Simulation summary

calcium ruthenium gallium carbide CaRu2GaC in Cmcm, No. 63 | DFT (r2SCAN) | stiffness coefficient c11: 182 GPa | stiffness coefficient c12: 101 GPa | stiffness coefficient c13: 124 GPa | stiffness coefficient c22: 247 GPa | stiffness coefficient c23: 117 GPa | stiffness coefficient c33: 209 GPa
lithium indium iodide LiInI4 in P2_1/c, No. 14 | r2SCAN+rVV10 shifted to the HSE06 gap | refractive index along the b axis at 589 nm: 2.14 | n(589 nm) at 34° from c: 2.18 | n(589 nm) at 36° from the a axis: 2.24
manganese oxide MnO2 in R-3m, No. 166 | r2SCAN+U+rVV10 shifted to the HSE06 gap | absorption threshold for vertical transitions at α = 1 μm⁻¹: 3.64 eV | theoretical blueshift of the absorption onset from the bandgap: 0.23 eV | absorption threshold for vertical transitions at α = 10 μm⁻¹: 3.83 eV | optical absorption coefficient for vertical transitions at a wavelength of 589 nm: 0.00 per μm | limiting efficiency of a 0.5-micrometre-thick solar cell based on the direct absorption spectrum: 0.7 %
BaNb3O7N in Cm, No. 8 | DFT (r2SCAN) | E(VB) − E(VB−1): 0.55 eV
BeSnAsP in Cc, No. 9 | DFT (r2SCAN) | stiffness coefficient c11: 150 GPa | stiffness coefficient c12: 22.1 GPa | stiffness coefficient c13: 48.0 GPa | stiffness coefficient c22: 150 GPa | stiffness coefficient c23: 47.8 GPa | stiffness coefficient c33: 122 GPa
cesium fluoride CsF3 in R-3m, No. 166 | DFT (r2SCAN) | r2SCAN gap without SOC: 2.79 eV
HgZrF5 in P21/c | DFT (r2SCAN) | average Bader charge of Hg: 0.79 e | average Bader charge of Zr: 2.91 e | average Bader charge of F: -0.74 e
Sr-Ag-Bi compound SrAgBi in Pnma, No. 62 | r2SCAN+rVV10 | volume-normalized absorption cross section of a small nanosphere in water (400–700 nm): 9.3 μm²/μm³ | volume-normalized absorption cross section of a small nanosphere in water (700–1350 nm): 2.0 μm²/μm³
Ba-La-Ni compound BaLa2Ni9 in R-3m, No. 166 | DFT (r2SCAN) | zz component of the Ba electric-field-gradient tensor in its principal axis system: 14.2 ×10²¹ V/m² | ηQ(Ba): 0.00 | modulus of the barium nuclear quadrupole coupling e²Qq/h: 81.1 MHz | highest NQR transition frequency for Ba: 40.6 MHz | zz component of the La electric-field-gradient tensor in its principal axis system: 1.45 ×10²¹ V/m² | ηQ(La): 0.00
Sr-Al-Bi compound Sr4AlBi4 in P4_2/nmc, No. 137 | r2SCAN+rVV10 | real part of the dielectric function at 633 nm: 9.8 | ε2 at 633 nm: 5.0
lanthanum osmium silicide LaOsSi in P4/nmm, No. 129 | DFT (r2SCAN) | volume-normalized absorption cross section of a small nanosphere in water (400–700 nm): 13 μm²/μm³ | volume-normalized absorption cross section of a small nanosphere in water (700–1350 nm): 7.4 μm²/μm³
sodium chromium hydride Na3CrH6 in R-3, No. 148 | r2SCAN shifted to the HSE06 gap | index of refraction at 589 nm for light polarized perpendicular to the c-axis: 1.75 | refractive index n in the crystallographic c direction at λ = 589 nm: 1.76
CoNiPt2 in Pmmm | DFT (r2SCAN) | formation energy per atom: -0.14 eV per atom
Sc3TaNb2C6 in C2/m | DFT (r2SCAN) | average Bader charge of Sc: 1.72 e | average Bader charge of Ta: 2.09 e | average Bader charge of Nb: 1.95 e | average Bader charge of C: -1.86 e
Ti-Pt-Zn compound TiPt5Zn4 in P4/mmm, No. 123 | DFT (r2SCAN) | Fermi-level density of states g(EF) in the presence of SOC: 0.34 per eV per atom | spin-orbit-corrected cohesive energy E_coh: 4.31 eV per atom
Co3InSn5 in P6/mmm | DFT (r2SCAN) | ρ × λ (worst axis): 16.3 ×10⁻¹⁶ Ω m² | current spin polarization: 14 %
K2Cr2US6 in C2/m | DFT (r2SCAN) | net magnetization: 0.35 T
erbium ruthenium phosphide ErRu2P2 in I4/mmm, No. 139 | DFT (r2SCAN) | NN Ru–P separation: 2.34 Å | NN Er–P separation: 3.08 Å
magnesium platinum germanide Mg2PtGe2 in C2/m, No. 12 | DFT (r2SCAN) | ε″ (interband, 0.5 eV): 49 | ε″ (interband, 0.75 eV): 26 | ε″ (interband, 1 eV): 17 | ε″ (interband, 1.25 eV): 18 | ε″ (interband, 1.5 eV): 16 | ε″ (interband, 2 eV): 18
Mg-Zn-Ga compound MgZn2Ga in Cmcm, No. 63 | DFT (r2SCAN) | average Bader volume per Mg atom: 6.8 Å³ | average Bader volume per Zn atom: 19.2 Å³ | average Bader volume per Ga atom: 21.8 Å³
La3N2S in P-3m1, No. 164 | DFT (r2SCAN) | NN La–N separation: 2.58 Å | NN La–S separation: 2.97 Å
ScP2O7 in P2_1, No. 4 | DFT (r2SCAN) | stiffness coefficient c46: -11.7 GPa
C5H7N3O3 in P2_1/c, No. 14 | r2SCAN+rVV10 | average volume per atom: 9.0 Å³/atom; vs experiment: volume 9.51 Å³/atom (120 K, diffraction)
Rb2K4Zn2O5 in C2/m | r2SCAN + SOC | r2SCAN Eg w/ SOC: 1.98 eV